We ran GW (G0W0 from PBE) on TiS3 (titanium trisulphide) (space group P21/m, #11) (remark: doubtful: the step to a band edge, which was taken from another method's bands, may not hold here) and found that its calculated bandgap energy is 0.9 eV. In the lab, it shows an optical gap of 1.0 eV (rounded literature value). When TiHfSi2O8 (space group Pmmm, #47) (-4.5% (010) biaxial strain) is calculated with GLLB-SC, the calculated bandgap energy is 3.3 eV. When SnHf3O8 (space group Immm, #71) (cell parameters taken from Ti3SnO8) is calculated with HSE06, the calculated bandgap energy is 5.2 eV. When Na3SbO4 (trisodium antimonate) (space group P-43n, #218) (-1% (111) biaxial strain) is calculated with HSE06@PBE, the calculated bandgap energy is 4.1 eV. When InGaFe6 (space group P4/mmm, #123) (under 10 GPa pressure) is calculated with PBEsol, the calculated bandgap energy is 0.0 eV. When Na3AgO (space group Pm-3m) is calculated with LDA, the calculated bandgap energy is 0.2 eV. We ran r2SCAN on AgI (silver monoiodide) (space group P63mc, #186) (P63mc before relaxation) and found that its calculated bandgap energy is 1.8 eV. As measured, AgI (phase not stated) has a band gap of 2.8 eV (direct). When delafossite CuAlO2 (space group R-3m) is calculated with PBEsol, the calculated bandgap energy is 1.9 eV.